DFT results

r²SCAN+D3(BJ)-ATM run on InGaAl2N4 (space group I-4, #82), uniaxial [100] strain of +2.4%, laterally clamped finished: ε_s = 9.8
PBE run on GaAl2As3 (space group P3m1, #156) (remark: doubtful) finished: ε_s = 13.4
PBE+D3(BJ) run on 6H-silicon carbide, initialized in form 2 of P63mc finished: ε_s = 10.4; vs expt.: static permittivity 9.7 (6H)
LDA run on rock-salt SrSe (space group Fm-3m) finished: ε_s = 11.3; vs expt.: static permittivity 8.5
PBE run on rocksalt silver chloride, +3% (110) biaxial strain, out-of-plane dimension fixed finished: ε_s = 28.3; vs expt.: unstrained AgCl (cerargyrite, Fm-3m): static permittivity 12.3
PBE run on HfSiO4 (space group P-421m) finished: ε_s = 35.7; vs expt.: HfSiO4 (amorphous): static permittivity 11
PBEsol run on B1 lithium hydride finished: ε_s = 14.0; vs expt.: static permittivity 13.2 (298 K, lithium-6 isotope)
PBEsol run on α-PbO2-type SnO2 (space group Pbcn) (remark: doubtful) finished: ε_s = 13.0; vs expt.: SnO2 (P42/mnm): static permittivity 9 (ceramic)
PBEsol run on Ba2SrTeO6 (space group R-3, #148) finished: ε_s = 17.6
PBEsol run on A-lanthanum oxide, -3% (0001) biaxial strain, out-of-plane dimension fixed finished: ε_s = 20.5; vs expt.: unstrained La2O3 (hexagonal, P-3m1): static permittivity 30
PBEsol run on defect chalcopyrite HgAl2Se4 finished: ε_s = 11.5
PBEsol run on Zn2PI (space group P3m1) (remark: doubtful) finished: ε_s = 11.4
PBEsol run on monoclinic HfO2 (space group P21/c) finished: ε_s = 17.5; vs expt.: static permittivity 17 (monoclinic)
PBEsol run on HgZn3S2Se2 (space group P3m1, #156) (remark: doubtful) finished: ε_s = 12.1
PBE run on Cd2SSe (space group P3m1) (remark: doubtful) finished: ε_s = 11.3
PBEsol run on rocksalt sodium chloride (space group Fm-3m, #225), uniaxial strain ε = +1.5% along [111] finished: ε_s = 5.9; vs expt.: unstrained NaCl (halite, Fm-3m): static permittivity 5.9 (at 1 MHz)
r2SCAN run on AlN (aluminum nitride) (space group F-43m, #216), (001) in-plane biaxial strain of +0.8% finished: ε_s = 8.1; vs expt.: AlN (F-43m): static permittivity 8.07 (film, from the ellipsometric dielectric function)
PBEsol run on Y4InN5 (space group R-3m, #166) (remark: doubtful) finished: ε_s = 59.4
PBEsol run on phenacite-type germanium nitride finished: ε_s = 10.1; vs expt.: Ge3N4 (phase not stated): static permittivity 6.5 (film)
PBE run on ScCu2AlO4 (space group P2/m, #10) finished: ε_s = 12.5
PBEsol run on MgV2O6 (magnesium metavanadate) (space group C2/m, #12), P = 4 GPa finished: ε_s = 20.3
PBE run on InF3 (space group Pm-3m) finished: ε_s = 5.9
PBEsol run on InGaAlP3 (space group P3m1, #156) (remark: doubtful) finished: ε_s = 12.5
PBE+D3(BJ) run on β-magnesium chloride (space group P-3m1, #164) finished: ε_s = 5.4